First-principles data

[optB86b-vdW] calcite-type GaBO3 (R-3c): theoretical least direct gap = 4.06 eV
[PBE0] rock salt KF: theoretical least direct gap = 8.89 eV; vs observed: band gap = 11.0 eV
[r2SCAN0] CdI2-type VCl2 (P-3m1): theoretical least direct gap = 5.95 eV
[HSEsol] α-Mn2O3 (Pbca): theoretical least direct gap = 2.23 eV; vs observed: Mn2O3 (ζ, perovskite, P-1): band gap = 0.45 eV (direct)
[HSE06+D3] α-TeO2 (P41212): theoretical least direct gap = 4.31 eV; vs observed: smallest direct gap = 3.79 eV (alpha-TeO2 (paratellurite), powder, diffuse reflectance spectroscopy)
[r2SCAN+U] calcite-type CoCO3: theoretical least direct gap = 3.48 eV
[RPBE] CrCs2O4 (Pnma): theoretical least direct gap = 3.09 eV
[B3LYP] Sb5O7I (P21/c): theoretical least direct gap = 3.93 eV; vs observed: optical gap = 3.3 eV (2MC, single crystal, 298 K, optical absorption edge)